formula	space group	case	method	result	experimental value
Tc2ReTi	I4/mmm, no. 139	-	anisotropic Eliashberg theory in PBEsol	superconducting temperature by anisotropic Eliashberg theory 9.9 K	-
NbLiCs2S4	P-1, no. 2	-	the Bethe-Salpeter equation (on r2SCAN's bands)	total oscillator strength of the first bright exciton 0.33 per nm³; height of the lowest singlet exciton above the lowest triplet 248.8 meV; best-polarised oscillator strength of the first bright exciton 1.0 per nm³; binding energy of the lowest singlet exciton by the Bethe-Salpeter equation 1.377 eV; height of the first bright exciton above the lowest singlet 284 meV	-
AlBiBr6	R3, no. 146	-	r2SCAN+rVV10	highest vibration at Γ, without the longitudinal shift 287 cm⁻¹; strongest Raman line between 120 and 400 cm⁻¹ 166 cm⁻¹; scattering efficiency of the strongest Raman line between 120 and 400 cm⁻¹ 671.9 10⁻⁹ per cm and steradian; scattering efficiency of all the Raman lines between 120 and 400 cm⁻¹, longitudinal ones aside 1267.8 10⁻⁹ per cm and steradian; share of the strongest Raman line between 120 and 400 cm⁻¹ in the spectrum's area 43 %	-
TlReO4	Pnma	-	DFT (r2SCAN)	volume 18 Å³/atom	TlReO4 (P21/c): volume 18.22 Å³/atom (diffraction)
NaKCs	P4/nmm, no. 129	-	r2SCAN+rVV10	density 1.44 g/cm³; energy above competing phases 41 meV/atom; cohesive energy 0.90 eV/atom; states at Fermi level 0.82 per eV per atom	-
Pd2Na	P6_3/mmc, no. 194	-	DFT (r2SCAN)	volume 18 Å³/atom	-
AuCsSe4	C2/m, no. 12	-	r2SCAN+rVV10	density 5.92 g/cm³; energy above competing phases 17 meV/atom; cohesive energy 3.03 eV/atom	-
La2ReO5	I4/m	-	Boltzmann equation in r2SCAN	mean lattice thermal conductivity at 300 K by the Boltzmann equation in r2SCAN 6.11 W/(m K)	-
In5CoY	P4/mmm, no. 123	-	DFT (r2SCAN)	phonon-limited resistivity at 300 K along the best direction 11.61 μΩ cm; ratio of the highest to the lowest resistivity by direction 1.87; phonon-limited resistivity at 77 K by Ziman's formula in r2SCAN 2.50 μΩ cm; rise of the phonon-limited resistivity with temperature at 300 K in r2SCAN 0.35 % per K; Drude lifetime of the electrons at 300 K in r2SCAN 18.8 fs; plasma energy in r2SCAN 4.35 eV	-
YScIr2	P4/mmm	-	anisotropic Eliashberg theory in PBEsol	superconducting temperature by anisotropic Eliashberg theory 0.0 K	-
NiLaSb	P6_3/mmc, no. 194	compare: mixture	RPBE against the same mixture	energy in RPBE above the mixture of its competing phases -14 meV per atom	-
Zr3NaTe3	P6_3/m, no. 176	-	r2SCAN+rVV10	magnetic moment 0.0 μB/atom	-
LiH2AsO4	Fdd2	compare: mixture	DFT (LDA)	volume in LDA 10.03 Å³ per atom; formation energy in LDA -1.621 eV per atom	LiH2AsO4 (Pna21): volume 11.31 Å³/atom (diffraction)
CsSb4O6I	P6/mmm	-	r2SCAN+rVV10	static dielectric constant 9	-
BaTi2O5	C2	-	DFT (r2SCAN)	static dielectric constant 34	static permittivity 42 (ceramic, at 10 GHz)
LaNaO2	R-3m, no. 166	-	r2SCAN+rVV10	formation energy -2.9 eV/atom	-
BiPd2Lu5	I4/mcm, no. 140	-	r2SCAN+rVV10	density 11.26 g/cm³; energy above competing phases -7 meV/atom; cohesive energy 5.03 eV/atom; states at Fermi level 0.49 per eV per atom	-
WSnO4	C2/c, no. 15	-	hybrid DFT (HSE06)	theoretical band gap 3.8 eV	WSnO4 (β, P213): optical gap 2.91 eV (powder, microcubes)
ZrGeTe3Se	P2_1/m, no. 11	-	r2SCAN+rVV10	hole mass in the lightest direction within the layers 0.28 mₑ; ratio of the heaviest to the lightest hole mass within the layers 8.5	-
chalcopyrite GaCuTe2	-	-	hybrid DFT (HSE06)	theoretical least direct gap 1.32 eV	band gap 1.2 eV (chalcopyrite, 300 K)
MgIn	P4/mmm	-	r2SCAN+rVV10	volume 22 Å³/atom	volume 23.03 Å³/atom (diffraction)
CsP5	Imm2, no. 44	-	DFT (r2SCAN)	magnetic moment 0.0 μB/atom	-
PbN3Br	Pnma, no. 62	-	hybrid DFT (HSE06)	theoretical least direct gap 3.83 eV	-
CoCuLi2O4	P2/m, no. 10	-	r2SCAN+U	theoretical band gap 1.0 eV	-